First-principles data

Crystal	Space group	System	Theory	Remark	net magnetization [μB/atom]	measured
HfWTi$_2$O$_8$	Imm2, orthorhombic	-	r²SCAN	-	0.17	-
Cs$_6$Fe$_2$O$_5$	C2/m, monoclinic	-	r²SCAN	-	0.00	-
CrI$_3$	-	ultrathin sheet, +3% biaxial strain in its plane	WC	-	0.75	-
Mn$_3$Sn	I4/mmm, tetragonal	-	MS2	-	0.25	-
VO2	I4/mmm	+3% uniaxial strain along [001], other dimensions held	PBEsol	-	0.33	-
BaCaRu$_2$O$_6$	I-42m, tetragonal	-	HSE06	-	0.40	-
FeCoO$_2$	P4/mmm, tetragonal	+1.5% biaxial strain in the (001) plane	PBE	not the ground state	1.74	-
fct CoPt	-	-	PBE	-	1.14	net moment 1.2 μB/atom
CoNiW2O8	C2/m	-	r²SCAN	-	0.42	-
Ti$_4$Ru$_5$Ni	P4/mmm, tetragonal	-	r²SCAN	-	0.20	-
MnWSn	P6$_3$/mmc, hexagonal	on the lattice of MnFeSn	PBE	-	0.66	-
MoSnO4	Cmmm	+3.6% shear strain between [010] and [100]	r²SCAN	-	0.00	-
CoAl2O4	Fd-3m	+3.6% biaxial strain in the (001) plane	HSE06	-	0.00	-
Rb2MoCl6	Fm-3m	-	r²SCAN	-	0.22	-
CrN	I4/mmm, tetragonal	-	rVV10	-	0.00	-
FeNbTe$_2$Se$_2$	P-6m2, hexagonal	-	LDA (VWN)	-	0.27	-
Mn2P2S3Se3	R3	-	rev-vdW-DF2	-	0.00	-
VAsBr	P3m1	-1% uniaxial strain along [1-100]	PBE+D3(BJ)	-	0.23	-
CoRu	Pm-3m, cubic	-	PBE	-	0.88	-
hexagonal FeGe	P6/mmm, hexagonal	spins alternating (0001) planes	LDA	-	0.00	FeGe (B20, P213): saturation moment per atom 0.5 μB (bulk, field-saturated helimagnet)
calcite-type FeCO$_3$	-	spins alternating (0001) planes	HSE03	-	0.00	-
AuMnAs	P4/nmm	-	PBEsol	not the ground state	0.00	-
MnFeSe2	P-3m1	-2.4% uniaxial strain along [0001], other dimensions held	PBE	-	1.24	-
rutile-type NiF$_2$	-	+0.8% biaxial strain in the (001) plane	PBE+U	-	0.00	-
KFe$_2$As$_2$	I4/mmm, tetragonal	-	LDA	-	0.35	-
Fe$_4$Co	Fmmm, orthorhombic	-1.5% uniaxial strain along [100]	PBEsol	-	2.18	-
Mn$_3$GaN	Pm-3m, cubic	-	PBEsol	-	0.57	-
Mn2Fe2PdNi3	Pmmm	+1.5% uniaxial strain along [010], other dimensions held	PBE	-	1.87	-
NiZnO2	Cm	-	PBE	-	0.00	-
HfTiV$_2$O$_8$	Cmm2, orthorhombic	-	HSE06	-	0.17	-
Ba$_2$FeNbO$_6$	P4/mmm, tetragonal	+2.4% uniaxial strain along [001]	AM05+U	not the ground state	0.50	-
RuCoNi	P2$_1$/m, monoclinic	+1.5% biaxial strain in the (100) plane	SCAN	-	0.87	-